Computed values

compound & space group & system & functional & remark & calculated VBM–CBM gap [eV] & experiment \\
\hline
beta-GaCo & - & (110) slab, 16.3 Å thick film & LDA (VWN) & - & 0.00 & - \\
SnGe₂S₆ & C2, no. 5 & - & HSE06@PBE & - & 2.61 & - \\
Pd2Au & Cmcm & - & revPBE & - & 0.00 & - \\
GaP & - & (110) slab, 3.8 Å thick film & r2SCAN meta-GGA & - & 2.15 & bulk GaP (cubic, F-43m): band gap = 2.26 eV (300 K) \\
Sc₂TiSiO₇ & Cm, no. 8 & - & GW (G0W0@PBEsol) & - & 6.48 & - \\
Ga₂AlAs₃ & Imm2, no. 44 & (010) slab, 12.1 Å thick film & HSE06@PBE & - & 1.50 & - \\
Al2O3 & - & (0001) film, about 9 Å thick, with Ga for the outermost Al & DFT (PBEsol) & - & 3.94 & - \\
Sn₃Ge₂Pb & Imm2, no. 44 & (010) slab, 6.7 Å thick film & DFT (PBEsol) & - & 0.00 & - \\
CuPt-type InGaP₂ & - & - & PBE0@PBE & - & 1.85 & band gap = 1.85 eV (CuPt-ordered, 298 K, ordered alloy, smallest gap observed) \\
Cs2AuCuO2 & C2/m & (010) surface, 5.8 Å film & r2SCAN meta-GGA & - & 1.18 & - \\
wurtzite BN & - & (112̄0) slab, 7.7 Å thick film & DFT (PBE) & - & 3.97 & bulk BN (hexagonal, P63/mmc): band gap = 5.97 eV (single crystal) \\
AlN & F-43m & (110) surface, 15.5 Å film & RPBE & - & 2.82 & bulk AlN (zincblende, F-43m): band gap = 5.34 eV \\
Mg2CdHg2S5 & I-4m2 & (100) surface, 6.1 Å film & DFT-LDA & doubtful: the cells may differ in a second way, such as a distortion that only some of them made, so their differences needn't come from the stated change & 1.40 & - \\
WMoSe₄ & C2/m, no. 12 & - & HSEsol & - & 1.43 & Mo0.5W0.5Se2 (monolayer, P63/mmc): optical gap = 1.57 eV (monolayer, 300 K, photoluminescence) \\
NdY & R-3m & (11-20) surface, 3.6 Å film & DFT (PBE) & not the ground state & 0.00 & - \\
In2S3 & R-3c & - & PBE0@PBE & - & 2.13 & In2S3 (β, I41/amd): band gap = 2.0 eV \\
SnSi₂CGe₂ & Imm2, no. 44 & - & PBEsol+D3(BJ) & - & 0.00 & - \\
zinc-blende AlP & F-43m & - & DFT (PBE) & - & 1.63 & band gap = 2.45 eV (300 K, indirect absorption edge) \\
CaF₂ & - & film with its surfaces parallel to the (010) planes, with a thickness of about 8 Å & PBE0@PBE & - & 8.72 & - \\
BiYO2Te & I4mm & (100) surface, 7.8 Å film & HSE06@PBE & - & 1.95 & - \\
PbSb2O6-type SrSb₂O₆ & P3̄1m, no. 162 & (112̄0) slab, 5.4 Å thick film & HSE06 hybrid DFT & - & 3.86 & bulk SrSb2O6 (P-31m): band gap = 5.0 eV (powder, optical) \\
LiZnN & F-43m & (110) surface, 7.0 Å film & HSE06@PBE & - & 1.47 & bulk LiZnN (F-43m): band gap = 1.98 eV (photoacoustic spectroscopy) \\
ZrMo₃Te₈ & Pm, no. 6 & - & optB88-vdW & - & 0.00 & - \\
Bi₂Sb₂STeSe₄ & Pm, no. 6 & two-dimensional structure, 2-layer stack & HSE06@PBE & - & 0.63 & - \\